Computed values

We ran r2SCAN meta-GGA on Pt9AgZn2 (space group P4/mmm) and found that its mean Pt Bader volume is 16.5 Å3, its mean Ag Bader volume is 13.3 Å3 and its mean Zn Bader volume is 9.7 Å3.

When monoclinic GaLa2Ru (space group P21/m, monoclinic) is calculated with r2SCAN meta-GGA, the Im ε_inter at ħω = 0.5 eV is 82, the Im ε_inter at ħω = 0.75 eV is 62, the Im ε_inter at ħω = 1 eV is 43, the Im ε_inter at ħω = 1.25 eV is 33, the Im ε_inter at ħω = 1.5 eV is 26 and the Im ε_inter at ħω = 2 eV is 20.

When monoclinic Ba2O5Te2 (space group Pm, monoclinic) is calculated with r2SCAN meta-GGA, the cell volume per atom is 21 Å³ per atom.

When monoclinic Ca3Ga7Pd4 (space group C2/m, monoclinic) is calculated with r2SCAN meta-GGA, the plasma frequency is 3.96 eV, the rms band velocity at the Fermi level is 5.72 ×10⁵ m/s, the electrical resistivity times electron MFP is 19.0 ×10⁻¹⁶ Ω m², the smallest principal plasma frequency is 3.00 eV, the highest plasma frequency ω_p in any direction is 4.96 eV and the resistivity scaling figure of merit ρλ for the best axis is 12.4 ×10⁻¹⁶ Ω m².

We ran r2SCAN meta-GGA on cubic Be13Lu (space group Fm-3c, cubic) and found that its absorption cross section per unit volume of a small sphere in water from 400 to 700 nm is 15 μm²/μm³ and its absorption cross section per unit volume of a small sphere in water from 700 to 1350 nm is 8.3 μm²/μm³.

We ran r2SCAN+rVV10 on triclinic C12H10O4 (space group P-1, triclinic) and found that its effective mass of electrons is 2.60 m0.

When orthorhombic CaO10P2V2 (space group Fdd2, orthorhombic) is calculated with r2SCAN+U, the average net Bader charge per Ca atom is 1.69 e, the average net Bader charge per V atom is 2.22 e, the average net Bader charge per P atom is 3.89 e and the average net Bader charge per O atom is -1.39 e.

When hexagonal lanthanum platinum bismuthide (space group P63mc, hexagonal) is calculated with r2SCAN+rVV10, the V_zz at the La nucleus is 2.24 ×10²¹ V/m², the La-site field-gradient asymmetry parameter is 0.00, the magnitude of the La quadrupole coupling constant is 11.1 MHz, the highest nuclear quadrupole resonance frequency of lanthanum is 2.39 MHz, the V_zz at the Bi nucleus is -8.36 ×10²¹ V/m² and the Bi-site field-gradient asymmetry parameter is 0.00.

When monoclinic terbium niobate is calculated with r2SCAN meta-GGA (remark: 4f levels left out), the calculated E_g (direct) is 4.31 eV.

When monoclinic Se6SiSn4 (space group Cc, monoclinic) is calculated with r2SCAN+rVV10 shifted to the HSE06 gap, the RI at 589 nm (vibration direction 18° from a) is 4.06, the refractive index along the b axis at 589 nm is 3.52 and the index of refraction at 589 nm for light polarized 51° from the c-axis is 3.87.

When hexagonal La3Ni2RhSn3 (space group P-62m, hexagonal) is calculated with r2SCAN meta-GGA, the cell volume per atom is 22 Å³ per atom.

We ran r2SCAN+rVV10 on trigonal Bi2CeLi2Na (space group P-3m1, trigonal) and found that its mean Na Bader volume is 9.8 Å3, its mean Li Bader volume is 4.1 Å3, its mean Ce Bader volume is 24.8 Å3 and its mean Bi Bader volume is 54.4 Å3.

When K2Tl2CrCl6 (space group C2/m) is calculated with HSE06 hybrid DFT, the calculated E_g (direct) is 3.16 eV and the calculated E_g^SOC is 3.10 eV.

When cubic CaF12Rb4Zn3 (space group Im-3m, cubic) is calculated with r2SCAN meta-GGA, the mean Rb Bader volume is 22.6 Å3, the mean Ca Bader volume is 10.9 Å3, the mean Zn Bader volume is 8.6 Å3 and the mean F Bader volume is 13.9 Å3.

When tetragonal IrNiSc2 (space group P4/mmm, tetragonal) is calculated with r2SCAN meta-GGA, the bulk elastic modulus is 144 GPa.

We ran r2SCAN meta-GGA on tetragonal Au4Ge3MgSr2 (space group P-4m2, tetragonal) and found that its absorption cross section per unit volume of a small sphere in water from 400 to 700 nm is 20 μm²/μm³ and its absorption cross section per unit volume of a small sphere in water from 700 to 1350 nm is 7.7 μm²/μm³.

We ran r2SCAN+rVV10 on hexagonal SSeSn (space group P63mc, hexagonal) and found that its calculated E_g (direct) is 1.35 eV and its calculated E_g^SOC is 0.92 eV. In experiments on SSeSn (alloy, P-3m1), the band gap is 1.59 eV (nanostructure, diffuse reflectance).

When Gd2Tl (space group P63/mmc) is calculated with r2SCAN meta-GGA, the L* value is 74, the color coordinate a* is 0.00, the b* is 7 and the CIELAB chroma is 7.

When Ba3SeF3 (space group R-3) is calculated with r2SCAN+rVV10, the ΔE_hull is 65 meV atom⁻¹, the crystal binding energy relative to isolated atoms is 5.05 eV per atom and the ρ is 4.72 g cm⁻³.

When monoclinic Pt2STe3 (space group C2/m, monoclinic) is calculated with r2SCAN+rVV10, the unscreened Drude plasma frequency ħω_p is 1.69 eV, the smallest principal Drude plasma energy ħω_p is 1.42 eV, the lowest-energy plasmon is 19.19 eV, the total solar absorptance of an opaque surface is 53 %, the T_vis of a 10 nm film is 22 % and the hyperbolic window width is 0.00 eV.

When trigonal Br9CaCs3Mg2 (space group P-3m1, trigonal) is calculated with r2SCAN+rVV10 shifted to the HSE06 gap, the energy at which direct absorption first reaches 1 per micrometre is 5.10 eV, the calculated optical absorption onset relative to E_g is 0.35 eV, the energy at which direct absorption first reaches 10 per micrometre is 6.15 eV, the direct-transition absorption coefficient α(589 nm) is 0.00 per μm and the ideal solar conversion efficiency of a 0.5 micron thick PV cell without phonon-assisted absorption is 0.0 %.

We ran r2SCAN meta-GGA on tetragonal AgRu4Ti5 (space group P4/mmm, tetragonal) and found that its absorption cross section per unit volume of a small sphere in water from 400 to 700 nm is 7.8 μm²/μm³ and its absorption cross section per unit volume of a small sphere in water from 700 to 1350 nm is 4.0 μm²/μm³.

When tetragonal LaSi2Zn2 (space group I4/mmm, tetragonal) is calculated with r2SCAN meta-GGA, the Im ε_inter at ħω = 3 eV is 20 and the Im ε_inter at ħω = 5 eV is 7.3.

When CsKC2 (space group Pnma) is calculated with r2SCAN meta-GGA, the effective mass of electrons is 1.40 m0.